First-principles data

With r²SCAN+rVV10, we obtain for a neutral Ba vacancy (next to 4 Se and 2 Te) in tetragonal Ba2SeTe in P4/mmm (periodic cell with 32 atoms) (remark: doubtful: the moment doesn't fit the electron count, so bands are partly filled on this k-mesh) a calculated largest spacing between adjacent energy levels near the Fermi level of 2.057 eV and a calculated occupied-unoccupied gap of 0.000 eV.

Calculations on Zn incorporated on the Al sublattice (next to 1 As, 1 Ga and 2 P) in triclinic Ga5Al3P5As3 in P1 (1 in every 6 substituted) with r²SCAN+SOC yield a calculated largest spacing between adjacent energy levels near the Fermi level of 0.524 eV and a calculated occupied-unoccupied gap of 0.000 eV.

With r²SCAN, we obtain for orthorhombic Ag3AsS4 in Pmn2_1 (remark: doubtful) a calculated largest spacing between adjacent energy levels near the Fermi level of 0.868 eV.

With DD-PBE0, we obtain for Sb incorporated on the Se sublattice in triclinic H2VSeO5 in P-1 (1 in every 4 substituted) (remark: doubtful) a calculated largest spacing between adjacent energy levels near the Fermi level of 1.843 eV.

With r²SCAN+D3(BJ), we obtain for B incorporated on the C sublattice (2-fold site) in rhombohedral K3CuC4N4 in R3c (1 in every 8 substituted) a calculated largest spacing between adjacent energy levels near the Fermi level of 3.426 eV and a calculated occupied-unoccupied gap of 0.866 eV.

With LDA, we obtain for Pb incorporated on the Ge sublattice in orthorhombic ZnGeO3 in Pnma (1 in every 8 substituted) a calculated largest spacing between adjacent energy levels near the Fermi level of 1.557 eV and a calculated occupied-unoccupied gap of 1.557 eV.

Calculations on monoclinic Sr2ScTaO6 in C2/m with HSE06 yield a calculated largest spacing between adjacent energy levels near the Fermi level of 5.027 eV and a calculated occupied-unoccupied gap of 5.027 eV.

With HSE06, we obtain for Mg substituting for In (site 1 of 3) in In3GaAl3P7 in R3m (1 in 9) a calculated largest spacing between adjacent energy levels near the Fermi level of 1.701 eV and a calculated occupied-unoccupied gap of 0.000 eV.

Calculations on Au incorporated on the Ag sublattice in tetragonal KAgF4 in I4/mcm (1 in every 4 substituted) with HSE06 yield a calculated largest spacing between adjacent energy levels near the Fermi level of 3.515 eV and a calculated occupied-unoccupied gap of 3.515 eV.

Calculations on As incorporated on the N sublattice (site 1 of 2) in CoSb2-type IrN2 (1 in every 32 substituted) with HSE06 yield a calculated largest spacing between adjacent energy levels near the Fermi level of 0.892 eV and a calculated occupied-unoccupied gap of 0.892 eV.

With HISS, we obtain for a neutral Se vacancy in tetragonal Cd4S3Se in P-4m2 (periodic cell with 32 atoms) a calculated largest spacing between adjacent energy levels near the Fermi level of 2.224 eV and a calculated occupied-unoccupied gap of 2.224 eV.

With HSE06, we obtain for Al incorporated on the Hg sublattice (site 1 of 3) in monoclinic Cd5Hg3Te8 in Cm (1 in every 6 substituted) a calculated largest spacing between adjacent energy levels near the Fermi level of 0.673 eV and a calculated occupied-unoccupied gap of 0.000 eV.

Calculations on a neutral native C interstitial in trigonal MgCO3 in P321 (periodic cell with 45 atoms) with rSCAN yield a calculated largest spacing between adjacent energy levels near the Fermi level of 2.273 eV and a calculated occupied-unoccupied gap of 2.273 eV.

Calculations on antifluorite Mg2Ge in Fm-3m with MS2 yield a calculated largest spacing between adjacent energy levels near the Fermi level of 0.258 eV and a calculated occupied-unoccupied gap of 0.258 eV. Measurements on Mg2Ge (Fm-3m) find a band gap of 0.54 eV (antifluorite, 298 K).

Calculations on tetragonal AgHg2AlS4 in I-42m with HSE06 yield a calculated largest spacing between adjacent energy levels near the Fermi level of 1.594 eV and a calculated occupied-unoccupied gap of 1.594 eV.

With HSE06, we obtain for a neutral P-on-Al antisite defect in monoclinic Ga3Al2P3Sb2 in Cm (periodic cell with 30 atoms) a calculated largest spacing between adjacent energy levels near the Fermi level of 0.666 eV and a calculated occupied-unoccupied gap of 0.666 eV.

With HSE06, we obtain for triclinic TaNb3O10 in P1 a calculated largest spacing between adjacent energy levels near the Fermi level of 3.690 eV and a calculated occupied-unoccupied gap of 3.690 eV.

Calculations on a neutral Na vacancy in cubic NaAu3HfTe4 in P-43m (periodic cell with 36 atoms) with HSE06 yield a calculated largest spacing between adjacent energy levels near the Fermi level of 1.346 eV and a calculated occupied-unoccupied gap of 0.000 eV.

Calculations on PbCd3Se2Te2 in Cm with DD-RSH-CAM yield a calculated largest spacing between adjacent energy levels near the Fermi level of 1.722 eV and a calculated occupied-unoccupied gap of 1.722 eV.

With rev-vdW-DF2, we obtain for tetragonal Zn8S7Se in P-4m2 a calculated largest spacing between adjacent energy levels near the Fermi level of 1.823 eV and a calculated occupied-unoccupied gap of 1.823 eV.

With HSE06, we obtain for Bi incorporated on the Ga sublattice in zincblende GaN in F-43m (1 in every 27 substituted) a calculated largest spacing between adjacent energy levels near the Fermi level of 1.367 eV and a calculated occupied-unoccupied gap of 1.074 eV. When undoped GaN (cubic, F-43m) is measured, the band gap is 3.3 eV.

With N12, we obtain for chalcopyrite AgGaS2 in I-42d a calculated largest spacing between adjacent energy levels near the Fermi level of 1.369 eV and a calculated occupied-unoccupied gap of 1.369 eV. As measured, it has a band gap of 2.73 eV.

Calculations on trigonal SrSn2Se3 in P-3m1 with HSE06 yield a calculated largest spacing between adjacent energy levels near the Fermi level of 0.849 eV and a calculated occupied-unoccupied gap of 0.849 eV.

Calculations on Sr3SiO in Pnma with HSE06 yield a calculated largest spacing between adjacent energy levels near the Fermi level of 0.805 eV and a calculated occupied-unoccupied gap of 0.805 eV. Experimentally, it has a band gap of 0.84 eV (powder, diffuse reflectance).

With HSE06, we obtain for Cl incorporated on the Se sublattice (site 2 of 2) in monoclinic Cd5Zn5S8Se2 in Cm (1 in every 4 substituted) a calculated largest spacing between adjacent energy levels near the Fermi level of 1.944 eV and a calculated occupied-unoccupied gap of 0.000 eV.

With PBEsol, we obtain for Tl incorporated on the In sublattice in monoclinic MgInF5 in C2/c (1 in every 4 substituted) a calculated largest spacing between adjacent energy levels near the Fermi level of 3.744 eV and a calculated occupied-unoccupied gap of 3.744 eV.

With B3PW91, we obtain for a neutral P vacancy (site 3 of 4) in Al4P3As in Amm2 (32-atom cell) (remark: doubtful: a hybrid seldom loses a moment, so this one has probably kept a false state from its start) a calculated largest spacing between adjacent energy levels near the Fermi level of 1.371 eV, a calculated occupied-unoccupied gap of 0.000 eV, a net spin magnetization integrated over the cell of 0.000 Bohr magnetons and a largest on-site spin moment of 0.000 Bohr magnetons.

Calculations on SrBi2Al2O7 in R32 with HSE06 yield a calculated largest spacing between adjacent energy levels near the Fermi level of 4.680 eV and a calculated occupied-unoccupied gap of 4.680 eV.

With PBEsol, we obtain for a neutral P interstitial in MgV2P2O10 in C2/m (30-atom cell) a calculated largest spacing between adjacent energy levels near the Fermi level of 1.157 eV and a calculated occupied-unoccupied gap of 0.000 eV.

With r²SCAN, we obtain for a neutral Te-on-S antisite defect (site 2 of 5) in monoclinic Zn8S5Te3 in Cm (periodic cell with 32 atoms) a calculated largest spacing between adjacent energy levels near the Fermi level of 1.280 eV and a calculated occupied-unoccupied gap of 1.280 eV.

With PBE0, we obtain for Ti incorporated on the Cr sublattice (site 2 of 2) in monoclinic CaCr2Se4 in P2/m (1 in every 8 substituted) a calculated largest spacing between adjacent energy levels near the Fermi level of 1.747 eV, a calculated occupied-unoccupied gap of 1.747 eV, a net spin magnetization integrated over the cell of 22 Bohr magnetons and a largest on-site spin moment of 3.168 Bohr magnetons.

Calculations on a neutral In-on-Ga antisite defect (site 1 of 2) in monoclinic InGaN2 in Cc (periodic cell with 32 atoms) with r²SCANh yield a calculated largest spacing between adjacent energy levels near the Fermi level of 1.471 eV and a calculated occupied-unoccupied gap of 1.471 eV. As measured, In0.5Ga0.5N (alloy, wurtzite, P63mc) has a band gap of 1.75 eV (film, 295 K, optical absorption).